Cu$_2$CdSnO$_4$ (space group P$\bar{3}$m1, no. 164) was studied in HSEsol, where its largest single-site spin moment (m$_{max}$) equals 0.214 μB.
Within PET-MAD-S 1.6 (machine-learned potential), B2 AlNi (space group Pm-3m) (+4.5% biaxial strain in the (111) plane) is found to have a lowest optical-branch frequency at the BZ center (negative for an imaginary mode) of 239.0 cm-1.
Within LAK, Hf$_2$TiMoN$_4$ (space group P4mm, no. 99) (at 9 GPa) is found to have a D(E) averaged from about 0.2 eV below to about 0.2 eV above E$_F$ of 0.448 states/eV per atom.
Within rigid-ion Morse (force field), Ba$_6$SiGeO$_{10}$ (space group I$\bar{4}$2m, no. 121) ((110) biaxial strain, ε = +0.5%) is found to have a V/N of 17.4 Å^3/atom.
B2 TiRu (space group Pm-3m) (-1.6% biaxial strain in the (001) plane) was studied in PBE, where its V/N equals 14.3 Å^3/atom. As measured, unstrained TiRu (Pm-3m) has a volume of 14.42 Å³/atom (diffraction).
Within rev-vdW-DF2, W$_2$Mo$_2$SeTe$_7$ (space group P3m1, no. 156) is found to have a V/N of 24.8 Å^3/atom.
HfVSi$_4$ (space group Amm2, no. 38) was studied in r²SCAN (remark: doubtful: it includes the strain energy of another functional's geometry), where its ΔH$_f$ equals -0.38 eV atom⁻¹.
Si6GeC5 (space group P31m) (+1% biaxial strain in the (0001) plane) was studied in PBE, where its theoretical bandgap energy equals 1.45 eV.
Within PBEsol, orthorhombic caesium lead bromide (remark: doubtful) is found to have a ⟨ε$_∞$⟩ of 4.085 and an orientationally averaged refractive index in the long-wavelength limit of 2.021.
SrAl$_2$TiO$_6$ (space group P4/mmm, no. 123) was studied in PBEsol, where its CBM effective mass equals 0.88 m₀.
Within PBE+D3(BJ), 1T-HfSe2 (space group P-3m1) (-3% biaxial strain in the (0001) plane) is found to have a lowest optical-branch frequency at the BZ center (negative for an imaginary mode) of 106.3 cm-1.
Within PBEsol, a sheet of WMoO6 (-0.8% biaxial strain in its plane) is found to have an average nearest-neighbor distance of 1.796 Å, a vertical height h between the lowest and highest atoms of 6.400 Å, a shortest bond length from W to its first coordination sphere of 1.699 Å and a maximum first-shell bond length around tungsten of 1.928 Å.